Computed values

cubic antiperovskite Mn₃ZnC, spins antiparallel between neighbouring (111) planes by LAK -> density of states within about 0.4 eV of the Fermi level 0.662 states/eV per atom, largest spin moment on one atom 3.256 μB [lab value: Mn3ZnC (Pm-3m): ordered moment = 1.3 μB (powder, for Mn, 295 K, neutron diffraction)]
orthorhombic Co12 Ta1 Ti1 W2 in Amm2, biaxially strained by +1.5% in the (001) plane, cell otherwise fixed by DFT (PBE) -> density of states within about 0.4 eV of the Fermi level 0.974 states/eV per atom
tetragonal Hf2 O8 Si1 W1 in I-4m2 by DFT (PBEsol) (remark: doubtful: a missing or small moment may come from starting with too little spin, or none) -> density of states within about 0.4 eV of the Fermi level 0.442 states/eV per atom
orthorhombic Co6 Ru1 in Cmcm by vdW-DF-cx -> density of states within about 0.4 eV of the Fermi level 1.493 states/eV per atom, spin polarisation near the Fermi level -24.28 %, largest spin moment on one atom 1.549 μB
Ta2W3VC6 in Cm by DFT (PBEsol) -> density of states within about 0.4 eV of the Fermi level 0.535 states/eV per atom
trigonal As1 Bi2 Cl1 Sc2 in P3m1 by r2SCAN+D3(BJ) -> density of states within about 0.4 eV of the Fermi level 0.709 states/eV per atom
ZrWTe4 in Pc by DFT (r2SCAN) -> density of states within about 0.4 eV of the Fermi level 0.511 states/eV per atom
trigonal Cu1 O2 Zn1 in P3m1 by DFT (r2SCAN) -> density of states within about 0.4 eV of the Fermi level 0.637 states/eV per atom
hexagonal Mg1 P4 Rh6 in P-6m2, +2% equibiaxial strain in (0001) by DFT (PBE) -> density of states within about 0.4 eV of the Fermi level 0.467 states/eV per atom
monoclinic C1 Hf1 N1 Zr1 in Cm by DFT-LDA -> density of states within about 0.4 eV of the Fermi level 0.232 states/eV per atom
CoNi4Si10 in I4/m, +4.5% shear strain between [001] and [100] by DFT (PBEsol) -> density of states within about 0.4 eV of the Fermi level 0.242 states/eV per atom, energy relative to the unstrained cell 9.017 meV/atom, shear stress 4.642 GPa
monoclinic Cu5 Sn2 Te7 in C2, -3% strain along the [001] axis, no transverse cell relaxation by DFT (PBEsol) -> density of states within about 0.4 eV of the Fermi level 0.253 states/eV per atom, energy relative to the unstrained cell 6.087 meV/atom, uniaxial stress, positive in tension -2.464 GPa
orthorhombic Au4 In7 Sb1 in Amm2 by DFT (PBEsol) -> density of states within about 0.4 eV of the Fermi level 0.323 states/eV per atom
monoclinic Cd1 I1 Mn1 P1 in Cm by rSCAN -> density of states within about 0.4 eV of the Fermi level 0.208 states/eV per atom, largest spin moment on one atom 3.788 μB
trigonal Nb3 S4 Se4 V1 in P3m1 by PBE+D3(BJ) -> density of states within about 0.4 eV of the Fermi level 0.650 states/eV per atom, spin polarisation near the Fermi level -5.23 %, largest spin moment on one atom 0.816 μB
tetragonal Co1 Ge4 Ni1 in P4/nmm, at the lattice parameters of CoNiSi₄ by DFT (r2SCAN) -> density of states within about 0.4 eV of the Fermi level 0.229 states/eV per atom
trigonal S4 Ta1 W1 in P-3m1 by r2SCAN+D3(BJ) (remark: doubtful) -> density of states within about 0.4 eV of the Fermi level 0.306 states/eV per atom
rhombohedral Ca1 O8 Zr4 in R-3m by DFT (r2SCAN) -> density of states within about 0.4 eV of the Fermi level 0.307 states/eV per atom
trigonal Nb1 Se8 Ti2 W1 in P3m1, 6 GPa by PBE+D3(BJ) -> density of states within about 0.4 eV of the Fermi level 0.439 states/eV per atom
hexagonal Al3 C5 Hf3 in P6₃/mmc by DFT (PBEsol) -> density of states within about 0.4 eV of the Fermi level 0.083 states/eV per atom
hexagonal N3 Nb1 Ta2 in P-62m, +3% strain along the [0001] axis, no transverse cell relaxation by DFT (PBE) -> density of states within about 0.4 eV of the Fermi level 0.116 states/eV per atom
monoclinic Ir2 O8 Ti1 W1 in Pm by DFT (PBE) -> density of states within about 0.4 eV of the Fermi level 0.402 states/eV per atom
hexagonal Hf1 Ni3 in P6₃/mmc by vdW-DF-cx -> density of states within about 0.4 eV of the Fermi level 0.198 states/eV per atom
orthorhombic ordered SnW₀.₅Mo₀.₅S₄ in Pmm2, uniaxial strain ∥ [100]: -1.5% by PBE+D3(BJ) -> density of states within about 0.4 eV of the Fermi level 0.351 states/eV per atom, energy relative to the unstrained cell 2.191 meV/atom, uniaxial stress, positive in tension -1.325 GPa
monoclinic C1 N2 Zr3 in C2/m, +1.8% shear deformation between [001] and [010] by WC -> density of states within about 0.4 eV of the Fermi level 0.288 states/eV per atom
orthorhombic B4 Mn1 Nb1 in Pmmm, uniaxial strain ∥ [010]: -3% by DFT (PBEsol) -> density of states within about 0.4 eV of the Fermi level 0.371 states/eV per atom, largest spin moment on one atom 1.810 μB, energy relative to the unstrained cell 9.642 meV/atom, uniaxial stress, positive in tension -12.31 GPa
tetragonal Cu1 F8 Mn3 in P-42m by DFT (PBEsol) (remark: doubtful) -> density of states within about 0.4 eV of the Fermi level 0.432 states/eV per atom, spin polarisation near the Fermi level 41.42 %
orthorhombic ordered NbW₀.₅Mo₀.₅S₄ in Pmm2, uniaxial strain ∥ [100]: +1% by DFT-LDA (remark: doubtful) -> density of states within about 0.4 eV of the Fermi level 0.442 states/eV per atom
orthorhombic Bi1 Na1 S1 Te1 in Pmm2 by DFT-LDA -> density of states within about 0.4 eV of the Fermi level 0.242 states/eV per atom
monoclinic Nb1 O8 Ti1 V2 in C2/m, -0.5% equibiaxial strain in (010) by DFT (PBE) -> density of states within about 0.4 eV of the Fermi level 0.486 states/eV per atom, spin polarisation near the Fermi level 92.51 %, largest spin moment on one atom 1.087 μB, energy relative to the unstrained cell 0.648 meV/atom, mean in-plane stress, positive in tension -1.802 GPa
trigonal B5 N8 Sb3 in P3m1, at the lattice parameters of Al₃B₅N₈ by DFT-LDA -> density of states within about 0.4 eV of the Fermi level 0.113 states/eV per atom
TiNbO4 in I41/a by DFT (r2SCAN) -> density of states within about 0.4 eV of the Fermi level 0.598 states/eV per atom